Calculated properties

Crystal & Symmetry & System & Theory & Calculated electronic band gap [eV] & experimental value \\
\hline
orthorhombic LaScO3 & Pnma & -1.2% uniaxial strain along [010] & HSE06 hybrid DFT & 5.8 & unstrained LaScO3 (Pnma): band gap = 6.0 eV (onset of optical conductivity) \\
Sn3C5 & P-43m & - & HSE06 hybrid DFT & 0.0 & - \\
Lu2SbTe & R3m & - & rSCAN & 0.0 & - \\
LaMg4Ge3 & P4/mmm & constrained to the SrMg4Ge3 lattice & r2SCAN meta-GGA & 0.0 & - \\